r²SCAN predicts that monoclinic TlCaSbBr2Cl4 [C2, no. 5] (remark: without LO-TO splitting) has a highest Γ-point phonon frequency of 240 1/cm.
vdW-DF predicts that cubic AuMg2As [Fm-3m, no. 225] (remark: without LO-TO splitting) has a highest Γ-point phonon frequency of 220 1/cm.
r²SCAN predicts that cubic ZnAu3 [Pm-3m, no. 221] (remark: without LO-TO splitting) has a highest Γ-point phonon frequency of 144 1/cm.
SevenNet-0 (machine-learned potential) gives orthorhombic Cu2PtTi [Cmcm, no. 63] (remark: without LO-TO splitting) a highest Γ-point phonon frequency of 179 1/cm.
GGA-PBEsol predicts that trigonal ordered Ge0.5Sn0.5VC [P3m1, no. 156] (on the lattice of GeSi2C2Sn) (remark: without LO-TO splitting) has a highest Γ-point phonon frequency of 684 1/cm.
r2SCAN+D3(BJ) gives rhombohedral Pt3TeSe5 [R3, no. 146] (remark: without LO-TO splitting) a highest Γ-point phonon frequency of 218 1/cm.
r²SCAN gives rhombohedral potassium nitrate [R32, no. 155] (remark: without LO-TO splitting) a highest Γ-point phonon frequency of 1398 1/cm.
GGA-PBEsol gives orthorhombic CuSrBaAs2 [Cmc2_1, no. 36] (+3% shear strain between [001] and [010]) (remark: without LO-TO splitting) a highest Γ-point phonon frequency of 207 1/cm.
r²SCAN gives TaAg2In [P2/m] (remark: without LO-TO splitting) a highest Γ-point phonon frequency of 174 1/cm.
MACE-MPA-0 (machine-learned potential) predicts that cubic Cu4HgHf [F-43m, no. 216] (remark: without LO-TO splitting) has a highest Γ-point phonon frequency of 284 1/cm.
r²SCAN gives tetragonal Ga4NAs2Sb [I-42m, no. 121] (at 0.5 GPa) (remark: without LO-TO splitting) a highest Γ-point phonon frequency of 529 1/cm.
r²SCAN gives CdAl2SeTe3 [P1] (+3% uniaxial strain along [010], other dimensions held) (remark: without LO-TO splitting) a highest Γ-point phonon frequency of 341 1/cm.
HSEsol predicts that B33 NiTi [Cmcm] (-0.5% biaxial strain in the (001) plane) (remark: without LO-TO splitting) has a highest Γ-point phonon frequency of 271 1/cm.
optB88-vdW predicts that tetragonal NbSn2Te2 [I4/mmm, no. 139] (remark: without LO-TO splitting) has a highest Γ-point phonon frequency of 150 1/cm.
vdW-DF2 predicts that inverse perovskite SnCa3O (-0.75% biaxial strain in the (111) plane) (remark: without LO-TO splitting) has a highest Γ-point phonon frequency of 290 1/cm.
r²SCAN gives orthorhombic barium molybdate [Cmcm, no. 63] (remark: without LO-TO splitting) a highest Γ-point phonon frequency of 917 1/cm. In the lab, BaMoO4 (I41/a) shows a highest zone-centre phonon of 892 cm⁻¹ (spontaneous Raman).